First-principles data

## Li6Ni2CuN3(11-20) (P-31m, No. 162)
DFT (r2SCAN) results
electron work function: 2.29 eV

## Er2Mn3Ru4B6 (R-3m, No. 166)
DFT (r2SCAN) results
enthalpy of formation: -0.51 eV atom⁻¹

## Mo3Al4B2 (C2/m, No. 12)
DFT (r2SCAN) results
enthalpy of formation: -0.25 eV atom⁻¹

## B2 MnNi
DFT (r2SCAN) results
mean atomic volume: 12.4 Å^3/atom
measured: volume 13.23 Å³/atom (diffraction)

## Y2Fe3Ir (R-3m)
DFT (r2SCAN) results
net magnetic moment μ: 1.12 μB/atom

## V3BC2 (Cmcm, No. 63), without spin polarization
DFT (r2SCAN) results
enthalpy of formation: -0.68 eV atom⁻¹

## Zr3CO4 (P21/m)
r²SCAN+rVV10 results
enthalpy of formation: -3.06 eV atom⁻¹

## Ca3ScAlSb4 (C2)
DFT (r2SCAN) results
theoretical min. direct gap: 1.18 eV

## NiPtGeO5 (P-1, No. 2)
r²SCAN+U results
enthalpy of formation: -1.24 eV atom⁻¹

## Mg3Mn2Ge2Te7 (P3m1, No. 156)
DFT (r2SCAN) results
volumetric mass density: 4.61 g/cm³
decomposition energy (negative if stable): 53 meV per atom
cohesive energy: 3.11 eV atom⁻¹

## CoWO3(BO3) (C2/m)
r²SCAN+U results
mean atomic volume: 13.2 Å^3/atom

## Mg4Co6PdAs6 (Im-3m, No. 229)
r²SCAN+rVV10 results
volumetric mass density: 6.98 g/cm³
decomposition energy (negative if stable): 90 meV per atom
cohesive energy: 3.87 eV atom⁻¹
DOS at the Fermi level: 0.26 per eV per atom

## CuAl2Sn2P5 (C2)
r²SCAN+rVV10 results
volumetric mass density: 3.93 g/cm³
decomposition energy (negative if stable): 9 meV per atom
cohesive energy: 3.98 eV atom⁻¹

## Ti5V2FeC8 (I4/mmm, No. 139)
DFT (r2SCAN) results
volumetric mass density: 5.36 g/cm³
decomposition energy (negative if stable): 141 meV per atom
cohesive energy: 6.77 eV atom⁻¹
DOS at the Fermi level: 0.28 per eV per atom

## RuB3 (P-6m2)
DFT (r2SCAN) results
mean atomic volume: 8.3 Å^3/atom

## Sc2Te2Se (C2/c, No. 15)
r²SCAN+rVV10 results
volumetric mass density: 5.03 g/cm³
decomposition energy (negative if stable): 21 meV per atom
cohesive energy: 4.83 eV atom⁻¹